Computed values

When MoPtAl₂ (P4/mmm) ((001)-plane biaxial strain: -3%) is calculated with HSE, the V/N is 14.1 Å^3/atom.
When Mn₂SiSe₄ (Cmmm) is calculated with AM05, the total magnetic moment per atom is 0.00 μB per atom.
When Ti₅MoN₆ (P-3m1) is calculated with GGA-PBEsol, the B0 is 311 GPa.
We ran EAM (force field) on ZrTiAu (I4mm) (remark: doubtful: it relaxed to a cell whose proportions differ from the given one's by over 8%) and found that its elastic stiffness coefficient c44 is 43.83 GPa, its Hill-averaged Poisson ratio is 0.397, its aggregate compressional wave velocity VP is 4.004 km s⁻¹, its transverse wave speed cT in a polycrystalline solid is 1.653 km s⁻¹ and its Debye temperature (elastic) is 204.9 K.
When Ge₃Si₂C (P3m1) ((11-20)-plane biaxial strain: +2.4%) is calculated with GFN1-xTB (tight binding), the V/N is 20.2 Å^3/atom.
When Cs₂NaIrCl₆ (Fm-3m) (+0.8% uniaxial strain parallel to [110]) is calculated with GGA-PBEsol, the static εr is 7.1.
When Ta₂W₃Mo₄ (P-3m1) is calculated with GGA-PBEsol (remark: without LO-TO splitting), the maximum zone-center phonon frequency (no LO-TO splitting) is 252 cm^-1.
When VSCl (C2/m) is calculated with rVV10, the N(E) within ~0.2 eV of EF is 0.566 states/eV per atom, the degree of spin polarisation around EF is -26.90 %, the modulus of rigidity (Hill average) is 18.99 GPa, the Hill Young's modulus EH is 48.99 GPa, the maximum local spin moment is 0.391 μ_B and the Hill-averaged Poisson ratio is 0.290.
We ran vdW-DF3-opt2 on Hf₃CN₂ (Immm) and found that its N(E) within ~0.2 eV of EF is 0.260 states/eV per atom.
When GeHfO3 (P21/m) is calculated with TPSSh, the calculated minimum direct band gap is 3.417 eV.
When Na₄KI₅ (Immm) is calculated with HSE, the calculated minimum direct band gap is 4.578 eV.
We ran GGA-PBEsol on HfIrAu₂ (P4/mmm) and found that its B0 is 216 GPa.
We ran r²SCAN+SOC on VPd₂ (Immm) (-2.4% uniaxial strain parallel to [001]) and found that its N(E) within ~0.2 eV of EF is 0.807 states/eV per atom, its mean magnitude of the group velocity on the Fermi surface is 4.188 10⁵ m/s, its energy difference ΔE with respect to the unstrained lattice is 5.065 meV atom⁻¹ and its stress along the uniaxial loading direction (positive for tension) is -4.957 GPa.
When SnPb₄Se₂Te₃ (R3m) is calculated with GGA-PBEsol, the B0 is 48 GPa.
When InY₂AlN₄ (I-4) is calculated with r²SCAN (remark: doubtful), the mh* (harmonic average over directions) is 2.151 mₑ.
When AgGaO2 (R-3m) is measured, the highest zone-centre phonon is 674 cm⁻¹ (3-layer polytype, powder, Raman). When α-AgGaO₂ (R-3m) is calculated with r²SCAN (remark: without LO-TO splitting), the maximum zone-center phonon frequency (no LO-TO splitting) is 668 cm^-1.
We ran GGA-PBEsol on K₂CdThS₄ (P2/m) and found that its V/N is 25.7 Å^3/atom.
We ran SevenNet-l3i5 (machine-learned potential) on AlNiCu4 (P4/mmm) (remark: without LO-TO splitting) and found that its maximum zone-center phonon frequency (no LO-TO splitting) is 244 cm^-1.
We ran MACE-MPA-0 (machine-learned potential) on HfRhP (P-62m) (remark: without LO-TO splitting) and found that its maximum zone-center phonon frequency (no LO-TO splitting) is 300 cm^-1.
When Al₂B₄N₃P₃ (C222) is calculated with HSE, the calculated energy gap is 1.09 eV.
When Sc₂Zn₂Sn (Cmmm) is calculated with vdW-DF3-opt1, the V/N is 18.5 Å^3/atom.
We ran r²SCAN+D3(BJ)-ATM on YLuH4 (P4/mmm) (1 + 1 superlattice) and found that its V/N is 10.9 Å^3/atom.
We ran HISS on TiMo (I4/mmm) and found that its calculated energy gap is 0.00 eV.
When Mg₂TeSe (P4/nmm) (SL with (m, n) = (2, 2)) is calculated with MS-PBEl, the V/N is 23.9 Å^3/atom.